| Crystal | Symmetry | System | Method | Calculated band gap [eV] | observed |
|---|---|---|---|---|---|
| Ba₄CuAu₂ intermetallic | C2/m | - | HISS | 0.00 | - |
| Mo₂SeTe₃ | C2/m | - | r²SCAN | 0.77 | - |
| Hf₅Mn₄Ru intermetallic | P4/mmm | (110) slab, 8.9 Å slab | HSE | 0.00 | - |
| Zr4OsRu3Fe4Sn4 | P-43m | - | OFR2 | 0.00 | - |
| InSnSb (indium tin antimonide) | R3m | (112̄0) slab, 4.2 Å slab | r²SCAN | 0.00 | - |
| TaCo3 | P63/mmc | (10-10) surface, 8.8 Å film | PBEsol+DMFT | 0.00 | - |
| Ta₃Ir₅ intermetallic | Pbam | - | HSE | 0.00 | - |
| Y₃PSb₂ | I4/mmm | (001) slab, 8.9 Å slab | HSE | 0.00 | - |
| ZrSiS₄ | P2/m | - | DFT-LDA | 0.00 | - |
| magnesium telluride (MgTe) | P4₂/mnm | - | GGA-PBEsol | 2.34 | MgTe (F-43m): band gap 3.6 eV |
| Ti₆CSb₂ | Fm3̄m | (111) slab, 4.8 Å slab | r2SCAN+D3(BJ)+SOC | 0.00 | - |
| Ti₃C₂O | C2/m | (010) slab, 9.1 Å slab | HSE | 0.00 | - |
| La₂AlSi (lanthanum aluminum silicide) | P2₁/m | (100) slab, 5.8 Å slab | WC | 0.00 | - |
| LaRhNiP₂ (lanthanum rhodium nickel phosphide) | P4/nmm | - | HSE | 0.00 | - |
| Ba2Cu2Cd2S5 | C2/m | (100) surface, 6.6 Å film | HISS+SOC | 2.47 | bulk Ba2Cu2Cd2S5 (C2/m): band gap 2.21 eV (UV-vis diffuse reflectance) |
| Mn2Fe5Co | I4mm | (100) surface, 3.9 Å film | PBEsol+DMFT | 0.00 | - |